{"compound": "theta-Al2O3", "space_group": "C2/m", "observed": "Al2O3 (corundum, R-3c): highest zone-centre phonon 751 cm⁻¹ (ceramic, Raman backscattering)", "method": "r²SCAN", "remark": "without LO-TO splitting", "highest zone-center phonon [cm-1]": 843}
{"compound": "BiTaS2", "space_group": "P-6m2", "method": "r²SCAN+rVV10", "volume [Å³/atom]": 21.5}
{"compound": "Br4 Cs1 Mn1", "space_group": "P4/mbm", "method": "r²SCAN+U+rVV10", "density [g/cm³]": 3.89, "energy above competing phases [meV/atom]": 151}
{"compound": "O13 Pb3 Ta4", "space_group": "R3m", "method": "HSE06", "static dielectric constant": 80.5}
{"compound": "tristrontium uranate", "space_group": "P2_1/c", "system": "temperature: 300", "method": "Boltzmann equation in r²SCAN", "mean lattice thermal conductivity at 300 K by the Boltzmann equation in r2SCAN [W/(m K)]": 1.45}
{"compound": "H2 Hf2 Ir1", "space_group": "I4/mmm", "method": "r²SCAN", "remark": "the magnetic order is undecided", "largest atomic moment [μB]": 0.34, "magnetisation [T]": 0.00, "size of the spin polarisation at Fermi level [%]": 0.0, "lead of parallel spins over the best other order [meV per magnetic atom]": -11.3}
{"compound": "Al2 Ga2 Li1", "space_group": "I4/mmm", "method": "PBEsol", "volume [Å³/atom]": 18.4}
{"compound": "Ga1 In1 Pt1", "space_group": "P4/nmm", "method": "r²SCAN", "volume [Å³/atom]": 19.6}
{"compound": "Ag1 Al2 Sb1 Te2", "space_group": "I-4m2", "method": "r²SCAN+rVV10", "computed least direct gap [eV]": 1.00}
{"compound": "Mg2PbBi2", "space_group": "P-3m1", "method": "r²SCAN+rVV10", "computed band gap [eV]": 0.62}
{"compound": "I1 Ni1 Se1", "space_group": "Pmmn", "method": "r²SCAN+rVV10, from the optical spectrum", "plasma energy of the free electrons [eV]": 2.58}
{"compound": "Sb1 Te1 Th2", "space_group": "R-3m", "system": "wavelength: 800, thickness: 10", "method": "PBEsol", "yellowness b*": -13, "chroma C*": 13, "share of sunlight that a flat surface absorbs [%]": 48, "transmittance of daylight through a film 10 nm thick [%]": 55, "width of the hyperbolic range of photon energy [eV]": 0.00, "contrast of the reflectance between polarisations at 800 nm [points]": 1}
{"compound": "V2ZnC", "space_group": "P63/mmc", "method": "r²SCAN", "density [g/cm³]": 6.31, "energy above competing phases [meV/atom]": 6, "cohesive energy [eV/atom]": 5.04, "states at Fermi level [per eV per atom]": 0.42}
{"compound": "Bi4 K1 Na2 Pd1", "space_group": "P4/nmm", "method": "the learned potential PET-MAD, at its own relaxed structure and not DFT's", "volume in a learned potential, at its own relaxed structure [Å³ per atom]": 30.27, "formation energy in a learned potential, at its own relaxed structures [eV per atom]": -0.340, "energy above rivals in a learned potential, at its own relaxed structures [meV per atom]": 58}
{"compound": "Ba2LaNbO6", "space_group": "C2/m", "method": "HSE06", "magnetic moment [μB/atom]": 0.00}
{"compound": "Al1 Ca1 Pt1", "space_group": "Cmcm", "method": "r²SCAN", "formation energy [eV/atom]": -0.97}
{"compound": "Ag1 Cu1 Pt2", "space_group": "P-3m1", "method": "PBEsol", "magnetic moment [μB/atom]": 0.00}
{"compound": "Li2PbSn2", "space_group": "I4mm", "method": "r²SCAN", "volume [Å³/atom]": 22.8}
{"compound": "LaPd2As2", "space_group": "I4/mmm", "method": "r²SCAN", "formation energy [eV/atom]": -0.98}
{"compound": "Au1 Ca4 In3", "space_group": "Im-3m", "method": "PBEsol", "volume [Å³/atom]": 26.1}
{"compound": "B1 Li1 N2 Na2", "space_group": "I4/mmm", "method": "HSE06", "computed least direct gap [eV]": 3.21, "density [g/cm³]": 1.90, "energy above competing phases [meV/atom]": 116}
{"compound": "lithium borohydride", "space_group": "P4_2/mnm", "method": "rev-vdW-DF2", "volume [Å³/atom]": 8.0}
{"compound": "Li1 N4 P1 Si1 Zn1", "space_group": "I-4", "method": "r²SCAN+rVV10", "density [g/cm³]": 4.02, "cohesive energy [eV/atom]": 4.88}
{"compound": "CaZrO3", "space_group": "R3c", "method": "DD-r²SCANH with spin-orbit coupling", "computed band gap [eV]": 7.12}
{"compound": "Au1 K2", "space_group": "Fm-3m", "method": "r²SCAN", "least plasma energy over polarisations [eV]": 2.21, "share of sunlight that a flat surface absorbs [%]": 62, "plasmonic quality −ε1/ε2 at 633 nm": 0.63, "reflectance at 633 nm [%]": 50, "transmittance of daylight through a film 10 nm thick [%]": 76}
{"compound": "Pd2 Sb1 Sc1", "space_group": "Fm-3m", "method": "r²SCAN", "magnetic moment [μB/atom]": 0.00}
{"compound": "Al1 Cd1 Cl4", "space_group": "P-3", "method": "the Bethe-Salpeter equation (on r²SCAN's bands)", "binding energy of the lowest singlet exciton by the Bethe-Salpeter equation [eV]": 1.004, "height of the first bright exciton above the lowest singlet [meV]": 0.000, "total oscillator strength of the first bright exciton [per nm³]": 2.48, "best-polarised oscillator strength of the first bright exciton [per nm³]": 7.4, "height of the lowest singlet exciton above the lowest triplet [meV]": 1147.6}
{"compound": "LiCaSb", "space_group": "Pnma", "method": "HSE06", "computed band gap [eV]": 1.23}
{"compound": "In2 La1 Rh1", "space_group": "Cmcm", "method": "r²SCAN", "formation energy [eV/atom]": -0.77}
{"compound": "Ga1 N1 Zr2", "space_group": "P6_3/mmc", "method": "phonons alone in r²SCAN, at 300 K", "mean free path of electrons at 300 K in r2SCAN [nm]": 6.6}
{"compound": "Li4 Pt1 Sr1", "space_group": "P6/mmm", "method": "r²SCAN", "magnetic moment [μB/atom]": 0.00}
{"compound": "Zr2B2S", "space_group": "R-3m", "method": "PBEsol", "formation energy [eV/atom]": -1.27}